HSE06 run on CsNaPdSi2 (cesium sodium palladium silicide) [P-6m2] finished: calculated minimum vertical band gap = 1.083 eV, orientationally averaged effective hole mass (harmonic average) = 0.461 m_0
r2SCAN+rVV10 run on Cr2S3Se [P3m1], biaxial ε∥ = +1%, (0001) plane finished: strain energy per atom = 2.540 meV per atom, direction-averaged in-plane stress σip (positive for tension) = 2.405 GPa
MACE-MPA-0 (machine-learned potential) run on TaTi5Fe4Cu2 [I4/mmm] (remark: without LO-TO splitting) finished: top zone-centre optical mode = 275 1/cm
PBEsol run on ScBi3Ru2O9 (scandium bismuth ruthenium oxide) [C2/m] finished: density = 8.790 g/cc, mean distance to the closest neighbouring atom = 2.063 angstrom, a = 16.74 angstrom, b lattice parameter = 5.762 angstrom, lattice constant c = 4.004 angstrom, conventional-cell β = 94.98 deg
r2SCAN+rVV10 run on WOBr4 [I4], biaxial ε∥ = -1.5%, (001) plane finished: orientationally averaged effective hole mass (harmonic average) = 0.773 m_0, strain energy per atom = 1.446 meV per atom, direction-averaged in-plane stress σip (positive for tension) = -0.525 GPa
PBEsol run on intermetallic VRhCoIr [Pmmm] finished: density of states within about 0.2 eV of the Fermi energy = 0.620 states/eV per atom, Fermi velocity averaged over the Fermi surface = 4.137 10⁵ m/s
HSE06 run on intermetallic MnCo3 [P-6m2] finished: density of states within about 0.2 eV of the Fermi energy = 0.417 states/eV per atom, spin polarisation near the Fermi level = -52.03 %, largest local magnetic moment (spin contribution) = 3.390 μB [experiment: Co0.75Mn0.25 (alloy, Fm-3m): ordered moment 0.6 μB (for Co, average moment)]
r2SCAN run on PdHgF6 (palladium mercury fluoride) [R-3] finished: isotropic shear modulus μ (Hill approximation) = 12.03 GPa, Hill-averaged Young's modulus = 32.54 GPa, elastic stiffness c11 = 51.25 GPa, elastic stiffness c12 = 22.69 GPa, elastic stiffness c13 = 32.31 GPa
r2SCAN0 run on CdZnSSe [P63mc], biaxial ε∥ = -1%, (10-10) plane finished: calculated Eg = 3.2 eV [experiment: Cd0.5Zn0.5S0.5Se0.5 (wurtzite, P63mc): band gap 2.43 eV (film, 300 K, optical transmission)]
PBEsol run on FeCo4Si [C2/m] finished: formation energy per atom = -0.2 eV/atom
MVS run on BaAlAsPO8 [P3m1], shear strain of +5.4% between the [1-100] and [0001] directions finished: density of states within about 0.4 eV of the Fermi energy = 0.511 states/eV per atom
DD-PBE0 run on 4H-ZnS [P63mc], +0.5% biaxial strain in the (11-20) plane finished: calculated Eg = 3.2 eV [experiment: unstrained ZnS (4H, P63mc): band gap 3.85 eV]
HSE06+D3(BJ) run on LiH4PCO3 [P21/c], -1.2% strain applied along the [010] axis finished: calculated minimum vertical band gap = 7.895 eV, orientationally averaged effective hole mass (harmonic average) = 4.045 m_0, strain energy per atom = 0.194 meV per atom, tension-positive uniaxial stress = -0.530 GPa
rVV10 run on C32H34N2O2S2 [P-1], under an applied pressure of 4.5 GPa (remark: doubtful: the cell isn't fully relaxed; without LO-TO splitting) finished: top zone-centre optical mode = 3215 1/cm
LDA run on Mg2PbZnS4 (magnesium lead zinc sulfide) [Pm] finished: calculated Eg = 0.9 eV
r2SCAN run on MgSc2SiN4 [I-42m] finished: cell volume per atom = 13 A^3/atom
PBEsol+DMFT run on ZrMnGe (zirconium manganese germanide) [I4/mmm], +0.75% strain applied along the [001] axis finished: max. long-lived d moment (PM state) = 2.086 μB, maximum instantaneous local moment of a d shell = 2.741 μB
PBEsol run on Cs2CuCl3Br [I4mm] finished: cell volume per atom = 30 A^3/atom
OFR2 run on FeTi2Ga2 [P4/mbm], -1.5% biaxial strain in the (001) plane finished: density of states within about 0.2 eV of the Fermi energy = 0.562 states/eV per atom, spin polarisation near the Fermi level = 3.49 %, largest local magnetic moment (spin contribution) = 1.834 μB
SG4 run on BeCd3Se2Te2 [Pmm2] finished: frequency of the lowest Γ-point optical mode (negative values denote imaginary frequencies) = 26.27 1/cm, lowest photon energy hν with α ≥ 10 μm⁻¹ = 2.168 eV, optical reflectance for 589 nm light = 29.07 %, refractive index at 589 nm = 3.282, k at 589 nm = 0.417, refractive index at 193 nm = 1.612
r2SCAN run on BaSr2MgTe4 (barium strontium magnesium telluride) [P-1] finished: formation energy per atom = -1.7 eV/atom
HISS run on Y4Po3Te [Pm-3m] finished: cell volume per atom = 31 A^3/atom
SevenNet-l3i5 (machine-learned potential) run on Cs2RhF6 (cesium rhodium fluoride) [P-3m1] finished: formation energy per atom = -2.3 eV/atom
LAK run on Y3HfN4 (yttrium hafnium nitride) [Cmmm] (remark: doubtful: it includes the strain energy of another functional's geometry) finished: formation energy per atom = -1.9 eV/atom
HSE06 run on AsF3 [P63/mmc] finished: cell volume per atom = 11 A^3/atom
PBEsol run on SrAg2GeS3Se [P1] finished: cell volume per atom = 22 A^3/atom
HSE06+D3 run on InSiS3 [P-31m] finished: calculated Eg = 2.3 eV
r2SCAN+rVV10 run on intermetallic WRh3 [P63/mmc] (remark: doubtful: it includes the strain energy of another functional's geometry) finished: formation energy per atom = -0.3 eV/atom
PET-MAD-S 1.6 (machine-learned potential) run on RbTlP [C2/m] finished: frequency of the lowest Γ-point optical mode (negative values denote imaginary frequencies) = 50.99 1/cm
PET-OMAD-S (machine-learned potential) run on Rb3VTe4 [I-43m] finished: formation energy per atom = -0.7 eV/atom
mBEEF run on intermetallic HfMnRhFe [P4222] (remark: doubtful: it includes the strain energy of another functional's geometry) finished: total-energy difference E − E(ordered F-43m) = 27.48 meV per atom
HSE06 run on LiVC2O6 [R-3] finished: calculated Eg = 3.1 eV